In experiments on undoped MgTiO3 (geikielite, R-3), the band gap is 3.7 eV.
Task: estimate the BEEF-vdW result for Te substituting for Mg in LiNbO3-type MgTiO3 (space group R3c) (1 in 8).
Answer: calculated widest gap near the Fermi level 2.193 eV and calculated gap between filled and empty levels 0.000 eV

In the lab, MgO2 (Pa-3) shows an optical gap of 4.41 eV (nanostructure, UV-Vis absorption).
Task: estimate the DFT (r2SCAN) result for Mg-site Pb in pyrite-type MgO2 (site fraction 1/16).
Answer: calculated widest gap near the Fermi level 3.056 eV and calculated gap between filled and empty levels 3.056 eV

Q: What does hybrid DFT (HSE06) give for the neutral P vacancy (next to 4 Ga) in orthorhombic ordered Ga0.75Al0.25P0.5As0.5 (space group Amm2) (supercell of 32 atoms)?
A: The calculated widest gap near the Fermi level is 0.898 eV and the calculated gap between filled and empty levels is 0.000 eV.

Task: estimate the SCAN+rVV10 result for the neutral O interstitial in trigonal InBaLiCl6 (space group P312) (supercell of 27 atoms).
Answer: calculated widest gap near the Fermi level 3.497 eV and calculated gap between filled and empty levels 3.497 eV

Q: What does DD-r²SCANH give for the neutral S vacancy (site 1 of 3) in orthorhombic SnPb3S4 (space group Pmn2_1) (supercell of 32 atoms)?
A: The calculated widest gap near the Fermi level is 0.714 eV and the calculated gap between filled and empty levels is 0.714 eV.

Q: What does r²SCAN+D3(BJ)-ATM give for Sb-site Hg in monoclinic CdSb2Se4 (space group C2/m) (site fraction 1/12)?
A: The calculated widest gap near the Fermi level is 0.783 eV and the calculated gap between filled and empty levels is 0.000 eV.

Q: What does DFT (PBEsol) give for KTe3O6F (space group R-3)?
A: The calculated widest gap near the Fermi level is 3.079 eV and the calculated gap between filled and empty levels is 3.079 eV.

Task: estimate the hybrid DFT (HSE06) result for monoclinic Al2In4NP5 (space group Pm).
Answer: calculated widest gap near the Fermi level 0.471 eV and calculated gap between filled and empty levels 0.471 eV

Task: estimate the DFT (LDA) result for the neutral H interstitial in tetragonal AgCsC2 (space group P4_2/mmc) (supercell of 32 atoms).
Answer: calculated widest gap near the Fermi level 2.188 eV and calculated gap between filled and empty levels 0.227 eV

Task: estimate the DFT (r2SCAN) result for the neutral Ge vacancy (site 6 of 6) in monoclinic SnGe6STe6 (space group Cm) (supercell of 42 atoms).
Answer: calculated widest gap near the Fermi level 0.519 eV and calculated gap between filled and empty levels 0.000 eV

Task: estimate the hybrid DFT (HSE06) result for Ga-site Si (site 5 of 5) in monoclinic ordered Ga0.625Al0.375P0.25As0.75 (space group Pm) (site fraction 1/10).
Answer: calculated widest gap near the Fermi level 1.208 eV and calculated gap between filled and empty levels 0.000 eV

Q: What does hybrid DFT (HSE06) give for the neutral Sc vacancy (site 2 of 2) in rhombohedral ScLa3O6 (space group R-3) (supercell of 40 atoms)?
A: The calculated widest gap near the Fermi level is 5.106 eV, the calculated gap between filled and empty levels is 0.177 eV, the net spin moment of the cell is 3 μB and the largest spin moment on one atom is 0.192 μB.

Task: estimate the hybrid DFT (HSE06) result for the neutral As vacancy (site 1 of 3) in rhombohedral Ga4In3As7 (space group R3) (supercell of 28 atoms).
Answer: calculated widest gap near the Fermi level 0.719 eV and calculated gap between filled and empty levels 0.000 eV

Q: What does hybrid DFT (HSE06) give for trigonal Zn15AlCd8S24 (space group P3m1)?
A: The calculated widest gap near the Fermi level is 2.419 eV and the calculated gap between filled and empty levels is 0.000 eV.

Task: estimate the hybrid DFT (HSE06) result for Ta substituting for Zr in Ruddlesden-Popper Ba2ZrO4 (space group I4/mmm) (1 in 5).
Answer: calculated widest gap near the Fermi level 3.994 eV and calculated gap between filled and empty levels 0.000 eV

Task: estimate the HSE06+D3(BJ) result for trigonal Zr2HfSSe5 (space group P3m1).
Answer: calculated widest gap near the Fermi level 1.058 eV and calculated gap between filled and empty levels 1.058 eV

Q: What does r²SCAN+D4 give for As substituting for Se in MgAl2Se4 (space group P-42m) (1 in 16) (remark: doubtful)?
A: The calculated widest gap near the Fermi level is 1.147 eV.

Task: estimate the DFT (LDA) result for Bi-site Pb (next to 6 Te) in trigonal Bi2Sb4Se3Te6 (space group P3m1) (site fraction 1/6).
Answer: calculated widest gap near the Fermi level 0.247 eV and calculated gap between filled and empty levels 0.000 eV

Q: What does hybrid DFT (HSE06) give for Hg3Zn5S4Se4 (space group Pm)?
A: The calculated widest gap near the Fermi level is 1.445 eV and the calculated gap between filled and empty levels is 1.445 eV.

Task: estimate the DFT (r2SCAN) result for a neutral K-on-Cs antisite in CsKPdH2 (space group I4mm) (25-atom cell).
Answer: calculated widest gap near the Fermi level 1.329 eV and calculated gap between filled and empty levels 1.329 eV

Q: What does hybrid DFT (HSE06) give for P-site Si in tetragonal Al2PBi (space group I-42d) (site fraction 1/8)?
A: The calculated widest gap near the Fermi level is 1.237 eV and the calculated gap between filled and empty levels is 0.000 eV.

Task: estimate the hybrid DFT (HSE06) result for Au-site Hg in monoclinic ordered K1.5Na0.5AuSb (space group Pm) (site fraction 1/8).
Answer: calculated widest gap near the Fermi level 0.739 eV and calculated gap between filled and empty levels 0.000 eV

Experiment gives undoped TaKO3 (perovskite, Pm-3m) a band gap of 3.5 eV.
Task: estimate the hybrid DFT (HSE06) result for K-site Ca in monoclinic TaKO3 (space group C2/c) (site fraction 1/8).
Answer: calculated widest gap near the Fermi level 3.425 eV, calculated gap between filled and empty levels 1.561 eV, net spin moment of the cell 1 μB and largest spin moment on one atom 0.210 μB

When unstrained CsIO3 (R3m) is measured, the band gap is 4.2 eV (powder).
Task: estimate the TPSS result for rhombohedral CsIO3 (space group R3m) (-1.6% biaxial strain in the (0001) plane).
Answer: calculated widest gap near the Fermi level 2.673 eV and calculated gap between filled and empty levels 2.673 eV